Crystal & Space group & System & experiment & Functional & Result \\
\hline
HfTiNi6 & Cmmm & - & - & SOGGA & E_f -0.4 eV atom⁻¹ \\
Ag2ZnSiO4 & I-42m & - & - & B3PW91 & theoretical E_g (direct) 2.670 eV \\
ScAsS & P4/nmm & - & - & LDA & E_f -1.6 eV atom⁻¹ \\
WMnNiAl & F-43m & +1.5% shear strain between [001] and [110] & - & PET-OMat-S (machine-learned potential) & strain-induced change in total energy 0.930 meV atom⁻¹; τ 1.549 GPa \\
TiRuAl2 & F-43m & - & - & LDA & hole effective mass (harmonic mean over directions) 0.603 mₑ \\
α-NiS & - & - & volume 13.60 Å³/atom (diffraction) & PBEsol & volume 13 Å³ per atom \\
HfZr4Ag & P4/mmm & - & - & HSE06 & E_f 0.0 eV atom⁻¹ \\
ordered Mg0.8Zn0.2Se & R3m & - & - & PBEsol+U & hole effective mass (harmonic mean over directions) 0.464 mₑ \\